First-principles data

[DFT-PBEsol] K2OsO2Br3Cl [Fmm2, orthorhombic]: V/N = 25.9 Å3/atom
[MACE-MPA-0 (machine-learned potential)] NiSn [P63/mmc, hexagonal]: V/N = 17.7 Å3/atom [observed: volume 18.18 Å³/atom (diffraction)]
[DFT (LDA)] Pd2InAl [Fm-3m, cubic]: V/N = 15.3 Å3/atom
[DFT-r2SCAN] Mn3CdTe4 [P-43m, cubic] (remark: not the ground state): V/N = 33.0 Å3/atom
[rVV10] MoVTe4 [P-6m2, hexagonal], -4.5% uniaxial strain along [1-100]: V/N = 26.1 Å3/atom
[DFT-PBEsol] KAuCl2 [C2/m]: V/N = 37.6 Å3/atom
[MS-B86bl] K2PbGeBr6 [R3], at 6 GPa: V/N = 29.7 Å3/atom
[HSEsol] Sr2As [I4/mmm, tetragonal]: V/N = 31.9 Å3/atom
[DFT-r2SCAN] Ba2ZnAs2 [Ibam]: V/N = 30.7 Å3/atom [observed: volume 30.14 Å³/atom (200 K, diffraction)]
[AM05] B4N2AsP [Pm]: V/N = 9.0 Å3/atom
[PET-MAD-S 1.6 (machine-learned potential)] LuH2S2Cl [P21/m, monoclinic]: V/N = 18.2 Å3/atom
[rVV10] HfSn2S5Se [Cm], -4.5% uniaxial strain along [001]: V/N = 23.8 Å3/atom
[DFT (LDA)] POF [P21, monoclinic]: V/N = 13.2 Å3/atom
[SCAN+rVV10] Cr2FeAl [Pmmm, orthorhombic] (remark: doubtful): V/N = 12.5 Å3/atom
[DFT-HSE06] Sc2SeS [P63/mmc, hexagonal]: V/N = 18.7 Å3/atom
[vdW-DF3-opt1] HfVSnS6 [R3]: V/N = 20.7 Å3/atom
[vdW-DF-cx] SrCa3Te4 [Cmmm]: V/N = 32.7 Å3/atom
[PET-OMat-S (machine-learned potential)] ErMnIr4 [F-43m] (remark: not the ground state): V/N = 17.1 Å3/atom
[PET-OMAD-S (machine-learned potential)] MgTe [F-43m, cubic], -1% biaxial strain in the (111) plane: V/N = 33.0 Å3/atom [observed: unstrained MgTe (P63mc): volume 32.42 Å³/atom (diffraction)]
[vdW-DF3-opt2] Hg3Sb2I2 [P-1, triclinic]: V/N = 36.0 Å3/atom
[optB88-vdW] Mg3ZrIr4 [Im-3m, cubic]: V/N = 15.8 Å3/atom
[DFT-HSE06] In2Si [I4/mcm, tetragonal]: V/N = 23.0 Å3/atom
[DFT-PBEsol] ScCuSSe [C2/m, monoclinic]: V/N = 18.8 Å3/atom
[DFT-HSE06] Ti3Ni2Zn3 [P-62m]: V/N = 14.4 Å3/atom
[Tersoff (force field)] SiO2 [C2, monoclinic], -2.4% biaxial strain in the (010) plane: V/N = 15.5 Å3/atom [observed: unstrained SiO2 (P3221): volume 12.54 Å³/atom (diffraction)]
[PET-OMAD-S (machine-learned potential)] LiAlSe2 [I-42d, tetragonal]: V/N = 22.9 Å3/atom
[GAM] NaBiTe2 [R-3m, rhombohedral]: V/N = 36.2 Å3/atom
[DFT-HSE06] Zr4Si2CN [P-3m1, trigonal]: V/N = 15.6 Å3/atom
[DFT-HSE06] Nb5Mo [P4/mmm, tetragonal]: V/N = 17.3 Å3/atom
[DFT-HSE06] Al3NP2 [P63mc, hexagonal]: V/N = 16.8 Å3/atom
[PET-OMAD-S (machine-learned potential)] WMoPt2 [I4/mmm, tetragonal]: V/N = 14.9 Å3/atom
[DFT (LDA)] RbLiZnF6 [P312, trigonal], -1.5% uniaxial strain along [0001]: V/N = 13.7 Å3/atom